DFT results

In the lab, PdSn4 (Ccce) shows a volume of 23.55 Å³/atom (diffraction).
Task: estimate the MACE-MPA-0 (machine-learned potential) result for the Pd-Sn compound PdSn₄ (#68).
Answer: volume 25 Å³ per atom

Task: estimate the GFN1-xTB (tight binding) result for Ge₄Sn (#12).
Answer: volume 26 Å³ per atom